Simulation summary

[GGA-PBE] TiSi (Cmmm): volume = 14.6 Å³ per atom
[SevenNet-0+D3(BJ) (machine-learned potential)] Bi3SbTe6 (R3m), -0.8% biaxial strain in the (0001) plane: energy relative to the unstrained cell = 0.591 meV/atom, mean in-plane stress, positive in tension = -0.370 GPa
[optB86b-vdW] HInO2 (Pnnm), on the lattice of HGaO2: computed smallest direct gap = 3.581 eV; vs experiment: HInO2 (Pmn21): optical gap 3.7 eV (at an unstated temperature, by diffuse reflectance, on a powder)
[WC] Al2Ni (Immm), +3.6% shear strain between [010] and [001]: density of states within about 0.2 eV of the Fermi level = 0.273 states/eV per atom, mean Fermi velocity = 7.570 10⁵ m/s
[PET-OMat-S (machine-learned potential)] Co3Cu3Ni2 (P-6m2): lowest optical phonon at the zone centre (negative if imaginary) = -71.96 cm⁻¹
[GGA-PBE] NbZr2N3 (I4/mmm), +1.5% uniaxial strain along [001]: density of states within about 0.2 eV of the Fermi level = 0.404 states/eV per atom, energy relative to the unstrained cell = 3.707 meV/atom, uniaxial stress, positive in tension = 6.703 GPa
[r²SCAN+D3(BJ)] Al4TeSeS2 (P3m1): bulk modulus = 31 GPa
[SevenNet-0 (machine-learned potential)] InAlYScO6 (R3): shear modulus (Hill average) = 60.70 GPa, Young's modulus (Hill average) = 157.4 GPa, elastic constant C11 = 261.0 GPa, elastic constant C12 = 102.7 GPa, elastic constant C13 = 63.86 GPa, elastic constant C33 = 196.3 GPa
[LDA] InSn2N (P63/mmc) (remark: without LO-TO splitting): highest zone-center phonon = 201 cm⁻¹
[GGA-PBEsol] TiSi2-type TiGe2: lattice constant a = 4.994 Å, lattice constant b = 8.525 Å, lattice constant c = 8.739 Å, density = 6.896 g/cm³, mean distance to the nearest neighbour = 2.611 Å, shortest distance from Ti to its first shell of neighbours = 2.611 Å; vs experiment: a = 8.618, b = 5.037, c = 8.796 Å (powder XRD, on the paper's own axes), density 6.69 g/cm³ (TiSi2 type, X-ray)
[r²SCAN] Be2SbTaAs4 (Pmm2): computed band gap = 0.00 eV
[r²SCAN] AgLi2Sb (Cmcm): volume = 20.7 Å³ per atom; vs experiment: AgLi2Sb (F-43m): volume 17.83 Å³/atom (diffraction)
[LDA] VMnAs2Br2 (Pm): largest spin moment on one atom = 2.653 μB
[revPBE] Al3PAs2 (P3m1): electron effective mass = 0.35 electron masses
[LDA] VPt2Se4Te2 (C2/m): density of states within about 0.2 eV of the Fermi level = 0.580 states/eV per atom, spin polarisation near the Fermi level = 62.91 %, largest spin moment on one atom = 1.596 μB
[GGA-PBE] Mo3ReS4Se4 (Pm): density of states within about 0.4 eV of the Fermi level = 0.271 states/eV per atom
[r²SCAN] SrNiOS (Pmmm) (remark: doubtful): magnetic moment = 0.31 μB per atom
[RPBE] ordered NbS0.5Se1.5 (P-6m2), +1% biaxial strain in the (0001) plane (remark: doubtful): density of states within about 0.4 eV of the Fermi level = 0.714 states/eV per atom
[GGA-PBEsol] MoRu2Co (P4/mmm), on the lattice of NbRu2Co: density of states within about 0.2 eV of the Fermi level = 0.895 states/eV per atom, mean Fermi velocity = 3.905 10⁵ m/s, largest spin moment on one atom = 0.000 μB
[GGA-PBE] CoB2Si12 (Imma): magnetic moment = 0.00 μB per atom
[PET-MAD-S 1.6 (machine-learned potential)] TaAs2 (I4/mmm): shear modulus (Hill average) = 93.10 GPa, Young's modulus (Hill average) = 224.9 GPa, elastic constant C11 = 233.6 GPa, elastic constant C12 = 99.77 GPa, elastic constant C13 = 58.39 GPa, elastic constant C33 = 254.3 GPa
[GGA-PBEsol] rutile SnO2 (P42/mnm), +1.5% uniaxial strain along [001]: volume = 12.3 Å³ per atom; vs experiment: unstrained SnO2 (P42/mnm): volume 11.91 Å³/atom (diffraction)
[PBE+D3(BJ)] SnCdO2 (P21/m), at 12 GPa: volume = 13.1 Å³ per atom
[r²SCAN] Nb2LiKO6 (R3m), -1.6% biaxial strain in the (0001) plane: computed band gap = 2.51 eV
[PBE+D3(BJ)] ordered WS0.5Se1.5 (P3m1), -1% uniaxial strain along [1-100]: lowest optical phonon at the zone centre (negative if imaginary) = 27.69 cm⁻¹, mean electronic relative permittivity = 12.79, long-wavelength refractive index (mean over directions) = 3.577
[LDA] SnAuZnLi (F-43m): volume = 16.7 Å³ per atom
[GGA-PBE] cubic AlSb, -1.6% uniaxial strain along [110]: energy relative to the unstrained cell = 2.025 meV/atom, uniaxial stress, positive in tension = -1.268 GPa
[r²SCAN+rVV10] MoTiSe3Te (P3m1): density of states within about 0.2 eV of the Fermi level = 0.277 states/eV per atom
[r²SCAN] Fe3Zr2Ge (P63/mmc), -3.6% biaxial strain in the (0001) plane, other dimensions held: magnetic moment = 0.70 μB per atom
[r²SCANh] InZnScO4 (R3m), +3% biaxial strain in the (0001) plane, other dimensions held: computed smallest direct gap = 2.911 eV
[LDA] RuCrCl3Br3 (R3) (remark: doubtful: it includes the strain energy of another functional's geometry): formation energy = -0.88 eV per atom
[GGA-PBE] TiZrPb2O6 (P4mm), -3% biaxial strain in the (100) plane: hole mass (harmonic mean over directions) = 0.500 m_e